Computed values

hexagonal disodium hexafluorozirconate in P-62m; DFT-PBEsol; cell volume per atom: 11 Å³/atom; vs experimental value: Na2ZrF6 (P21/c): volume = 13.34 Å³/atom (diffraction)
KRu2P2 in I4/mmm, (001) surface; DFT-PBE; surface energy: 0.3 J/m²
monoclinic AlLaF6 in C2/m; DFT-HSE06; theoretical E_g: 8.5 eV
hexagonal RuNiP in P-62m; DFT-r2SCAN; maximum atomic magnetic moment μ_max: 0.50 Bohr magnetons; saturation magnetization: 0.26 T; magnitude of the spin polarisation of the Fermi-level density of states: 52 %; FM stabilisation energy against the most favourable competing order: 13 meV per magnetic atom
beta-lead(II) fluoride; DFT-HSE06; theoretical E_g: 5.7 eV; vs experimental value: band gap = 5.84 eV (298 K, reflectance)
orthorhombic AgCaSb(100) slab in Pnma; DFT-PBE; surface energy: 0.6 J/m²
cubic PtSiS in P213; TASK; theoretical min. direct gap minus E_g (TASK mGGA): 0.28 eV
CdTe: CdTe with 1 In and 1 P added, and 1 Cd and 2 Te removed, in charge state −2, structure 54edfa; PBEsol; E − E_start: -0.14 eV